compound & symmetry & case & functional & remark & result & expt. \\
\hline
ScVGe2Si2(010) surface & Amm2 & 3.6 Å film & GGA-PBEsol & - & mean NN distance 2.499 Å; extent of the slab's atomic coordinates along the surface normal 4.422 Å; closest atom–atom distance 2.410 Å & - \\
vacancy-ordered double perovskite rubidium hexaiodoplatinate & - & - & HSE & - & theoretical band-gap energy 1.10 eV & optical gap 1.33 eV (powder) \\
NbMoS4 & P-6m2 & - & GGA-PBEsol & doubtful & D(E) averaged from about 0.4 eV below to about 0.4 eV above E_F 0.362 states/eV per atom & - \\
NbCoTe2 & P2_1/c & 2D form, 1 layer & GGA-PBE & doubtful: it includes the strain energy of another functional's geometry & E_f -0.28 eV per atom & - \\
α-Ti & P63/mmc & neutral Ti vacancy, under +2.4% of biaxial strain in the (0001) plane, 36-atom cell, from the pure elements & SevenNet-0 (machine-learned potential) & - & ΔE_f 1.57 eV & Ti (P63/mmc): vacancy formation energy 1.27 eV \\
ScAlN2 & P4/mmm & (110) surface, 8.6 Å film & r²SCAN & - & electron affinity 1.89 eV & - \\
ZrTi2GeO8 & Pm & - & PBE+U & - & theoretical band-gap energy 3.44 eV & - \\
brookite (titanium dioxide) & - & - & GGA-PBE & - & E_f -3.06 eV per atom & formation enthalpy -941.8 kJ/mol (brookite, 298 K) \\